SbO2F [Pnma, no. 62]; r2SCAN meta-GGA; formation energy -1.68 eV per atom
Se4SCl2 [P1, no. 1]; r2SCAN+rVV10; formation energy -0.13 eV per atom
zinc disulfate [C2, no. 5]; HSE06 hybrid DFT; formation energy -1.35 eV per atom
NiAs-type PtSb; DFT (PBE); formation energy -0.40 eV per atom [experiment: formation enthalpy -0.545 eV/atom (298.15 K, direct synthesis calorimetry)]
KCuThSe3 [Cmcm, no. 63]; r2SCAN meta-GGA; formation energy -1.55 eV per atom
FeV2O6 [Pnnm, no. 58]; r2SCAN meta-GGA; formation energy -2.27 eV per atom [experiment: FeV2O6 (phase not stated): formation enthalpy -1899 kJ/mol, or -2.187 eV/atom (298 K)]
Li2PdC2 [Immm, no. 71]; r2SCAN meta-GGA; formation energy -0.04 eV per atom
CaCu2P2 [I4/mmm, no. 139]; r2SCAN meta-GGA; formation energy -0.65 eV per atom
ZnTe [P6422]; r2SCAN meta-GGA; formation energy -0.41 eV per atom [experiment: ZnTe (F-43m): formation enthalpy -30 kcal/mol, or -0.65 eV/atom (298 K)]
Os9Cu [P-6m2]; DFT (PBE); formation energy 0.07 eV per atom
NaIn2Sb [P212121, no. 19]; r2SCAN meta-GGA; formation energy -0.31 eV per atom
Ga3AsS3 [Cm, no. 8]; r2SCAN meta-GGA; formation energy -0.69 eV per atom